antiperovskite Y3AlC by r2SCAN+rVV10 -> volume 23.2 Å³ per atom
K2MoF5 (C2/c) by hybrid DFT (HSE06) -> birefringence at 193 nm on HSE06's bands 0.046, refractive index at 193 nm on HSE06's bands 1.54
Hf2AlSi (Amm2), (100) surface by DFT (r2SCAN) -> surface energy 2.03 J/m²
rhombohedral GeSe (R3m) by r2SCAN+rVV10 -> volume 22.9 Å³ per atom [expt.: GeSe (Pnma): volume = 22.91 Å³/atom (diffraction)]
Ho2AgO4 (Cmce), (111) surface plane by DFT (r2SCAN) -> surface energy 1.27 J/m²
NiTa2O6 (P42/mnm), (100) surface by DFT (r2SCAN) -> surface energy 1.36 J/m²
ZnInAsSe (R3m) by DFT (r2SCAN) -> lattice thermal conductivity in its best direction at 300 K by the Boltzmann equation in r2SCAN 9.19 W/(m K)
ordered In0.5Al0.5N (Pna21) by hybrid DFT (HSE06) -> theoretical least direct gap 2.78 eV [expt.: In0.5Al0.5N (alloy, wurtzite, P63mc): optical gap = 2.56 eV (film, sputtered on sapphire, degenerate n-type 10^20-10^21 cm-3, Burstein-Moss shifted)]
ordered Ba0.5Sr0.5O (R-3m) by DFT (r2SCAN) -> volume 19.1 Å³ per atom
schafarzikite-type CoSb2O4 by DFT (r2SCAN) -> shear modulus 20 GPa, Young's modulus 53 GPa
MgTe2O5 (Pbcn) by DFT (r2SCAN) -> lattice thermal conductivity along a at 300 K by the Boltzmann equation in r2SCAN 2.96 W/(m K), lattice thermal conductivity along b at 300 K by the Boltzmann equation in r2SCAN 2.54 W/(m K), lattice thermal conductivity along c at 300 K by the Boltzmann equation in r2SCAN 2.38 W/(m K), free path beyond which half of the heat is carried at 300 K by the Boltzmann equation in r2SCAN 22.8 nm, mean lattice thermal conductivity with one isotope of each element at 300 K by the Boltzmann equation in r2SCAN 2.65 W/(m K), share of the heat-carrying phonons' scattering that is by four-phonon collisions at 300 K by the Boltzmann equation in r2SCAN 7.1 %
SrCu2 (P6/mmm) by optB86b-vdW -> net magnetic moment 0.00 μB per atom
TiAl3-type NbGa3 by DFT-PBEsol -> logarithmic mean energy of the phonons that couple 19.0 meV, product of λ and the phonons' mean square energy 61 meV²
rhombohedral LaAlO3 by r2SCAN with independent particles and HSE06's gap, at long wavelengths -> long-wave birefringence by independent particles 0.016, long-wave refractive index by independent particles 2.02 [expt.: refractive index = 2 (at 1240 nm, spectroscopic ellipsometry)]
Cu2HgSiS4 (Pmn21) by Boltzmann equation in r2SCAN -> mean lattice thermal conductivity at 300 K by the Boltzmann equation in r2SCAN 1.48 W/(m K), lattice thermal conductivity in its worst direction at 300 K by the Boltzmann equation in r2SCAN 1.18 W/(m K), ratio of the best direction's lattice thermal conductivity to the worst's at 300 K by the Boltzmann equation in r2SCAN 1.44, mean width of the phonons, as a share of their frequency, at 300 K by the Boltzmann equation in r2SCAN 4.07 %, share of the lattice thermal conductivity that is tunnelling between modes at 300 K by the Boltzmann equation in r2SCAN 9.87 %
Ba2InNbO6 (Fm-3m) by G₀W₀@r2SCAN, with spin-orbit coupling where it matters, at 300 K -> density-of-states mass of the electrons by G0W0 6.70 mₑ
TlLaS2 (R-3m) by r2SCAN+rVV10 -> net magnetic moment 0.00 μB per atom
Cr5S8 (C2/m) by DFT (r2SCAN) -> volume 17.4 Å³ per atom
FeCo2B (Pnma) by DFT (r2SCAN) -> formation energy -0.18 eV per atom
TbNiGe (Pnma) by DFT (r2SCAN) -> density 9.08 g/cm³, energy above competing phases -34 meV/atom, states at Fermi level 0.59 per eV per atom
Ba2YIrO6 (Fm-3m), (311) surface by DFT (r2SCAN) -> surface energy 1.40 J/m²
Hf4ZrN5 (R3m), (10-11) surface by DFT (r2SCAN) -> surface energy 2.18 J/m²
Ag2MgSiS4 (Pc) by DD-r2SCANH with spin-orbit coupling -> theoretical band gap 3.76 eV
Sc2Ti2O7 (C2/c) by r2SCAN+U+rVV10 -> volume 10.8 Å³ per atom